Simulation summary

HSE12 gives Cu3AsSe3S [R3m] a density of states within about 0.4 eV of the Fermi energy of 0.155 states/eV per atom and a Cu3AsS4–Cu3AsSe4 mixing energy (P-43m endmembers as reference) of 4.919 meV/atom.
DFT (PBEsol) predicts that rhombohedral AuNi4 [R-3m] has a density of states within about 0.2 eV of the Fermi energy of 1.537 states/eV per atom, a spin polarization near E_F of -76.00 % and a largest local spin magnetic moment μ_spin of 0.685 μB.
DFT (PBEsol) gives rhombohedral ordered Cs1.5Li1.5P [R-3m] (at the lattice parameters of Cs3Li3As2) a lowest optical phonon frequency at Γ (imaginary shown as negative) of 31.29 1/cm.
SOGGA11-X gives Ruddlesden-Popper barium orthostannate a theoretical band gap E_g of 6.39 eV.
hybrid DFT (HSE06) predicts that monoclinic titanium dioxide [C2/m] has a theoretical band gap E_g of 3.93 eV. When TiO2 (phase not stated) is measured, the band gap is 3.0 eV (bulk).
optB88-vdW gives hexagonal Ti4AsInN2 [P-6m2] a density of states within about 0.2 eV of the Fermi energy of 0.487 states/eV per atom.
MS1 predicts that rhombohedral zinc silicon nitride [R3m] has a harmonic mean of the directional hole effective masses of 0.616 mₑ.
HISS predicts that tetragonal SnZr2 [I4/mcm] has a theoretical band gap E_g of 0.00 eV.
SCAN gives cubic GaIrGe [F-43m] (at the lattice parameters of CoGaGe) a density of states within about 0.2 eV of the Fermi energy of 0.431 states/eV per atom and a ⟨v_F⟩ of 8.874 10⁵ m/s.
vdW-DF2 gives HfZrCu [P4/nmm] a density of states within about 0.2 eV of the Fermi energy of 0.678 states/eV per atom.
PET-OMat-S (machine-learned potential) gives rhombohedral dimolybdenum nitride [R-3m] a ΔE_f of -0.29 eV atom⁻¹. In experiments on Mo2N (phase not stated), the formation enthalpy is -19.5 kcal/mol (298 K).
optB88-vdW predicts that Zr3Ru [Immm] has a volume per atom of 19.9 Å³ per atom.
DFT (PBEsol) gives orthorhombic strontium peroxide [Cmcm] (-2% strain applied along the [100] axis) a lowest optical phonon frequency at Γ (imaginary shown as negative) of 98.32 1/cm, an average high-frequency dielectric constant of 2.871 and a long-wavelength index of refraction (isotropic average) of 1.694.
DFT (LDA) predicts that orthorhombic GaInMg2Ba [Fmm2] has a volume per atom of 26.0 Å³ per atom.
DFT (PBEsol) gives trigonal Mg5CdS4Te2 [P3m1] a volume per atom of 26.1 Å³ per atom.
DFT (PBEsol) gives monoclinic Mo2Nb2CN3 [P2/m] a lowest optical phonon frequency at Γ (imaginary shown as negative) of 178.0 1/cm, an e-ph coupling constant of 0.228 and an electron mean free path λ (300 K) of 11.03 nm.
CHGNet 0.3.0 (machine-learned potential) gives rhombohedral MnNa3H6 [R-3] (under biaxial strain of -3.6% in the (11-20) plane, other dimensions fixed) (remark: without LO-TO splitting) a highest phonon wavenumber at q = 0 (without LO–TO splitting) of 2025 1/cm.
AM05 gives cubic ZnRb2F6 [Fm-3m] (remark: doubtful: a missing or small moment may come from starting with too little spin, or none) a density of states within about 0.2 eV of the Fermi energy of 1.392 states/eV per atom.
r2SCAN+D3(BJ) gives chalcopyrite silver aluminum telluride ((110) biaxial strain, ε = -1.6%) a theoretical band gap E_g of 1.83 eV. In the lab, unstrained AgAlTe2 (chalcopyrite, I-42d) shows a band gap of 2.27 eV (direct).
DFT (r2SCAN) predicts that ScRuCo2C [P4/mmm] has an a-axis length of 3.837 angstrom, a c of 4.023 angstrom, a ρ_calc of 7.736 g/cm3, a mean nearest-neighbour (NN) spacing of 2.096 angstrom, a distance from ruthenium to the closest atom in its first coordination shell of 2.011 angstrom and a maximum first-shell bond length around ruthenium of 2.011 angstrom.
DFT (r2SCAN) gives monoclinic MoWTaAg [Pm] a ΔE_f of 0.34 eV atom⁻¹.
hybrid DFT (HSE06) gives fergusonite LaNbO4 [C2/c] (+1.6% uniaxial strain along [001]) a theoretical band gap E_g of 5.56 eV. Experiment gives unstrained LaNbO4 (monoclinic fergusonite, C2/c) a band gap of 4.35 eV (powder, UV-vis diffuse reflectance).
DFT (r2SCAN) gives AlIn2Ga2As5 [Cm] a harmonic mean of the directional hole effective masses of 0.121 mₑ, a highest zone-center phonon frequency of the computed cell of 352.4 1/cm and an Al3Ga2As5–In3Ga2As5 mixing energy (Imm2 endmembers as reference) of 3.127 meV/atom.
hybrid DFT (HSE06) gives tetragonal mercury telluride [P42/mnm] ((001) biaxial strain, ε = +0.5%) an E_strained − E_unstrained of 0.305 meV/atom and an avg. in-plane stress (+ = tension) of 0.261 GPa.